formula; symmetry; system; theory; remark; cell volume per atom [Å³ per atom]; experiment
barium zinc tungstate; Fm-3m; under biaxial strain of +2.4% in the (110) plane; DFT-HSE06; -; 13.8; unstrained Ba2ZnWO6 (Fm-3m): volume = 13.37 Å³/atom (diffraction)
YCu3B2; P6/mmm; -; DFT-PBEsol; -; 11.7; -
Y3AlN; Pm-3m; -; r2SCAN+rVV10; -; 21.5; -
K2AuBr4; P4/mmm; -; DFT-PBEsol; -; 33.2; -
LaHBrI; R3m; P = 1.5 GPa; r2SCAN+D3(BJ); -; 26.3; -
Pb4Ge3Sn; R3m; -; vdW-DF3-opt1; -; 33.3; -
ScRu3C; Pm-3m; -; DFT-HSE06; -; 13.1; -
Ta4Pd; Fmmm; -; DFT-r2SCAN; -; 17.3; -
Ti3Mo2; R-3m; under biaxial strain of +1% in the (0001) plane; HISS; -; 16.4; -
rock salt zirconium mononitride; Fm-3m; under biaxial strain of -2.4% in the (111) plane; MACE-MPA-0 (machine-learned potential); -; 11.9; unstrained ZrN (Fm-3m): volume = 11.99 Å³/atom (diffraction)
alpha-gallium(III) nitride; -; ε_[1-100] = -2.4%, uniaxial; PET-MAD-S 1.6 (machine-learned potential); -; 11.2; unstrained GaN (P63mc): volume = 11.52 Å³/atom (diffraction)
YLi4Ag; F-43m; -; optB86b-vdW; -; 18.4; -
Pd5ZnSe; P4/mmm; -; DFT-HSE06; -; 15.6; -
TaSi2; Cmcm; -; PET-OMAD-S (machine-learned potential); doubtful: it relaxed to a cell whose proportions differ from the given one's by over 8%; 14.6; TaSi2 (P6422): volume = 14.47 Å³/atom (diffraction)
AlLaPt; P4/nmm; -; DFT-PBEsol; -; 21.5; -
LuZnNO; P4/mmm; -; DFT-PBEsol; -; 11.8; -
WSTe; P-3m1; -; r2SCAN+rVV10; -; 21.7; -
LiZn2GaS4; I-42m; P = 5 GPa; r2SCAN0; -; 18.3; -
AlBP2; P3m1; -; DFT-r2SCAN; -; 16.0; -
V2CGe; P63/mmc; -; SevenNet-l3i5 (machine-learned potential); -; 12.0; -
Rb2MoF4Br2; I4/mmm; -; DFT-PBEsol; -; 23.7; -
BeZn2S3; Imm2; at 3 GPa; TM; doubtful: the cell isn't fully relaxed; 16.9; -
Ca4Si2Se7S; Pm; under biaxial strain of +0.8% in the (100) plane; vdW-DF; -; 27.4; -
YRhH6; R-3m; -; DFT (LDA); -; 7.7; -